{"formula": "tetragonal LaCuSbO", "sg": "P4/nmm", "xc": "r2SCAN meta-GGA", "mass density [g/cm³]": 6.87, "E_compound − E_competing phases [meV per atom]": 17, "atomization energy per atom [eV per atom]": 5.14, "Fermi-level density of states [per eV per atom]": 0.34}
{"formula": "trigonal magnesium zinc phosphide (Mg2ZnP2)", "sg": "P3m1", "case": "temperature: 300", "xc": "Boltzmann equation in PET-MAD, on a structure that the potential relaxed and DFT didn't", "off-diagonal share of the lattice thermal conductivity at 300 K in an MLIP-based BTE calculation [%]": 9.55, "4-phonon scattering normalised by total scattering for heat-transporting modes at 300 K (phonon Boltzmann equation, MLFF) [%]": 10.4, "phonon MFP at 50% of cumulative κ_L at 300 K from the Boltzmann transport equation with an MLIP [nm]": 12.7, "MLIP lattice thermal conductivity in the a direction at 300 K from the phonon BTE [W/mK]": 2.48, "phononic thermal conductivity κ_ph parallel to the crystallographic b axis at 300 K from the BTE with a machine learning potential (MLP) [W/mK]": 2.48, "lattice thermal conductivity along the c axis at 300 K (BTE, MLIP) [W/mK]": 1.60}
{"formula": "trigonal WTeS", "sg": "P-3m1", "xc": "r²SCAN+D4", "V/N [Å³/atom]": 21.8}
{"formula": "monoclinic niobium nickel telluride (NbNi2Te3)", "sg": "P21/m", "xc": "r²SCAN+rVV10, with independent particles", "extinction coefficient κ of the film at a wavelength of 365 nm": 2.08, "index of refraction of the film at 365 nm": 2.42}
{"formula": "trigonal intermetallic Nb3W2Mo4", "sg": "P-3m1", "xc": "vdW-DF3-opt2", "mass density [g/cm³]": 11.70, "E_compound − E_competing phases [meV per atom]": 7, "Fermi-level density of states [per eV per atom]": 0.51}
{"formula": "orthorhombic uranium technetium carbide (UTcC2)", "sg": "Pnma", "xc": "r2SCAN meta-GGA", "maximum magnetic moment on an individual atom [Bohr magnetons]": 0.92, "μ_0M_s [T]": 0.26, "magnitude of the spin polarisation P at the Fermi energy [%]": 62, "E(lowest non-FM order) − E(FM) [meV per magnetic atom]": 10}
{"formula": "MnPd7Ge2", "sg": "I4/mmm", "xc": "Meep, on r²SCAN", "contrast of the reticle's dense line/space pattern [%]": 95.0, "mask's best-focus shift between two pitches [nm]": 10.3}
{"formula": "tetragonal copper cadmium aluminum selenide (CuCd2AlSe4)", "sg": "I-4", "xc": "HSE06 hybrid DFT", "κ_ph at 300 K along the most thermally conductive direction, from the BTE at the HSE06 level [W/mK]": 4.26}
{"formula": "cubic holmium sulfide (HoS)", "sg": "Fm-3m", "xc": "r2SCAN meta-GGA", "formation enthalpy [eV per atom]": -2.24}
{"formula": "orthorhombic scandium zirconium nitride (Sc2ZrN3)", "sg": "Immm", "case": "pH: 7", "xc": "a Pourbaix diagram (r²SCAN, with tabulated energies of ions and oxides)", "aqueous decomposition free energy ΔG_pbx at 1.23 V and pH 7 [eV per atom]": 3.39, "fraction of atoms, not counting oxygen and hydrogen, that pass into solution or the gas phase at pH 7 and a potential of 1.23 V [%]": 50, "Pilling–Bedworth ratio for the O-containing solids formed at pH 7 and 1.23 V": 1.4}
{"formula": "monoclinic lanthanum copper oxide (La3CuO6)", "sg": "P2/m", "xc": "r²SCAN+U", "compression modulus [GPa]": 128}
{"formula": "monoclinic lanthanum palladium antimonide (La2Pd6Sb)", "sg": "C2/m", "xc": "the Boltzmann equation for a metal (r²SCAN, scaled by Ziman's formula, with PBEsol's spin-orbit correction)", "phonon contribution to the resistivity at 77 K from Ziman's formula with the r2SCAN functional and any spin-orbit coupling (SOC) correction [uOhm cm]": 17.84}
{"formula": "tetragonal BaSr2AlO4F", "sg": "I4/mcm", "case": "temperature: 600, carriers: electrons, doping: 19", "xc": "r²SCAN's bands with HSE06's correction to the gap (with spin-orbit coupling)", "calculated band gap including spin-orbit coupling [eV]": 6.12}
{"formula": "orthorhombic hafnium technetium boride (HfTcB2)", "sg": "Pnma", "case": "(100)-oriented surface", "xc": "r2SCAN meta-GGA", "surface energy γ [J/m^2]": 3.15}
{"formula": "tetragonal Mn2B", "sg": "I4/mcm", "case": "(332)-oriented surface", "xc": "r2SCAN meta-GGA", "surface energy γ [J/m^2]": 2.61}
{"formula": "monoclinic BaSi(PO4)2", "sg": "C2/m", "xc": "r²SCAN0", "calculated band gap [eV]": 8.57}
{"formula": "monoclinic barium copper indium fluoride (BaCuInF7)", "sg": "C2/c", "xc": "r²SCAN+U", "formation enthalpy [eV per atom]": -2.98}
{"formula": "rhombohedral BiSb3Te6", "sg": "R3m", "case": "temperature: 600, bands: hse06, carriers: electrons, doping: 19", "xc": "perturbation theory (r²SCAN)", "electronic contribution to the dielectric constant as entered in AMSET": 33.3}
{"formula": "rhombohedral intermetallic Sr3Pd2", "sg": "R-3", "case": "(02-21)-oriented surface", "xc": "r²SCAN+rVV10", "surface energy γ [J/m^2]": 0.71}
{"formula": "orthorhombic lithium niobium nitride (LiNbN2)", "sg": "Pnma", "xc": "DD-r²SCANH with spin-orbit coupling", "offset of the lowest direct gap above the band gap computed with DD-r²SCANH [eV]": 0.18}
{"formula": "cubic intermetallic TaMo7", "sg": "Im-3m", "case": "spin-orbit: if heavy", "xc": "Ziman's formula (on r²SCAN's electron-phonon coupling, with PBEsol's spin-orbit correction)", "d ln ρ_e-ph/dT at T = 300 K (r2SCAN, SOC-corrected where applicable) [% per K]": 0.382}
{"formula": "rhombohedral intermetallic Cs2AgZn2", "sg": "R-3m", "xc": "r²SCAN+rVV10", "V/N [Å³/atom]": 40.4}
{"formula": "orthorhombic ordered Zr0.5Ti0.5O2", "sg": "P21212", "xc": "r2SCAN meta-GGA", "high-frequency dielectric constant ε_∞ (r2SCAN)": 5.65}
{"formula": "Sr2GaNbO6", "sg": "I4/m", "case": "gap: HSE06, wavelength: 193, period: 100, width: 30, height: 200", "xc": "Meep, on r²SCAN+U with the gap of HSE06", "193 nm extinction ratio as a wire-grid polarizer [dB]": 55.2, "transmittance of the wire-grid polariser at a wavelength of 193 nm [%]": 19}